half-Heusler ScNiSb (F-43m) was studied in GGA-PBEsol, where its modulus of rigidity (Hill average) equals 72.63 GPa, its modulus of elasticity (Hill average) equals 179.9 GPa, its C11 equals 217.0 GPa, its C12 equals 63.67 GPa and its C44 equals 70.05 GPa.
Ti2RuCu (P4/mmm) was studied in r2SCAN meta-GGA, where its ΔEf equals -0.44 eV/atom.
Within PET-OMAD-S (machine-learned potential), calcium nickel silicide (CaNi2Si2) (I4/mmm, No. 139) (remark: without LO-TO splitting) is found to have a highest optical phonon frequency at Γ of 357 cm-1.
Mo was studied in revPBE, where its mean atomic volume equals 16.0 A^3/atom. When it is measured, the volume is 15.57 Å³/atom (diffraction).
Within r2SCAN meta-GGA, sudburyite (PdSb) (+3% biaxial strain in the (0001) plane) is found to have a bulk resistivity × MFP, basal plane of 9.774 10⁻¹⁶ Ω m², a ρ × λ parallel to the c axis of 10.57 10⁻¹⁶ Ω m², an energy relative to the unstrained structure of 19.40 meV per atom and a mean in-plane stress (negative in compression) of 4.794 GPa.
Within PET-OMat-S+D3(BJ) (machine-learned potential), Ba2PI (R-3m, No. 166) is found to have a modulus of rigidity (Hill average) of 14.54 GPa, a modulus of elasticity (Hill average) of 36.98 GPa, a C11 of 49.36 GPa, a C12 of 14.44 GPa, a C13 of 19.56 GPa and a C33 of 37.64 GPa.
Within GGA-PBEsol, the Pt-Cu-Al compound PtCu2Al (Fm-3m, No. 225) is found to have a density of states within about 0.2 eV of the Fermi energy of 0.319 states/eV per atom, a ⟨vF⟩ of 10.23 10⁵ m/s, an isotropically averaged Drude plasma energy of 8.266 eV and a bulk resistivity × MFP, directional mean of 7.415 10⁻¹⁶ Ω m².
Within r2SCAN meta-GGA, the Ag-Al compound AgAl3 (I4/mmm, No. 139) is found to have a phonon-limited in-plane resistivity ρab at 300 K of 5.756 uOhm cm, a phonon-limited resistivity along the c axis at 300 K of 6.312 uOhm cm, an electron-phonon mass enhancement parameter λ of 0.519 and an electronic MFP λe (T = 300 K) of 11.95 nm.